First-principles data

According to TASK, tribarium silicate in P-43m (remark: doubtful) has a hole mass (harmonic mean over directions) of 1.066 m_e.

At the DD-r2SCANH level, perovskite barium stannate shows a computed widest gap near the Fermi level of 3.563 eV and a computed gap between filled and empty levels of 3.563 eV. In experiments on it, the band gap is 3.1 eV (perovskite).

According to DFT-PBEsol, a neutral Si vacancy in Hf4C2SiGe in P-6m2 (periodic cell with 32 atoms) has a density of states within about 0.4 eV of the Fermi level of 0.382 states/eV per atom.

At the DFT-HSE06 level, the (010) surface plane of Ba3SiI2 in Fddd (6.9 Å thick) shows a computed smallest direct gap of 0.941 eV.

At the DFT-r2SCAN level, the (100) surface plane of CrCu8 in I4/mmm (7.6 Å thick) shows a surface energy of 1.83 J/m2.

At the DFT-PBEsol level, Ag4Hg2Ge2TeS3Se4 in P1 shows an energy of mixing from Ag2HgGeS2Se2 and Ag2HgGeTe2Se2 in the C2 structure of 10.06 meV/atom.

At the DFT (LDA) level, an isolated sheet of germanium diiodide in P-3m1 (layer count 4) shows an electron affinity of 3.89 eV.

According to PBEsol+D3, CsNiCl3-type cesium cadmium bromide has a computed widest gap near the Fermi level of 2.997 eV and a computed gap between filled and empty levels of 2.997 eV. In the lab, it shows an optical gap of 4.1 eV (experimental value quoted from earlier work).

At the r2SCAN+SOC level, the (010) surface plane of Cd2Hg2ZnS5 in Cm (8.1 Å thick) (remark: doubtful: it includes the strain energy of another functional's geometry) shows a surface energy of 0.35 J/m2.

According to DFT-HSE06, a (010)-cut slab of Fe2Zr3Si4 (ca. 8 Å thick, in the ordered crystal's own setting, outermost Fe sites occupied by Cu) has a work function of 4.36 eV.

According to MACE-MPA-0 (machine-learned potential), BaCuAuP4 in Fdd2 has a highest zone-centre vibration of the computed cell of 362.3 cm⁻¹ and an energy of mixing from BaAu2P4 and BaCu2P4 in the Fddd structure of 1.006 meV/atom.

According to DFT-HSE06, a Se substitutional on Te (site 1 of 3) in Sn5Te6 in C2/m (site fraction 1/18) has a density of states within about 0.4 eV of the Fermi level of 0.442 states/eV per atom.

At the PET-OMat-S (machine-learned potential) level, Ge substituting for As (next to 3 Ga and 1 In) in In3Ga4As2Sb5 in P1 (1 in 4) shows a substitution energy of 0.62 eV.

According to HISS, Ba2YMoO6 in Fm-3m has a density of states within about 0.4 eV of the Fermi level of 0.323 states/eV per atom.

According to DFT (LDA), a neutral Al-on-Zn antisite in Mg6ZnAl in P-6m2 (48-atom cell, from the pure elements) has a formation energy of 0.16 eV.

According to DFT-r2SCAN, Ti3Cu2AgS8 in R-3m has a volume of 18.3 Å³/atom.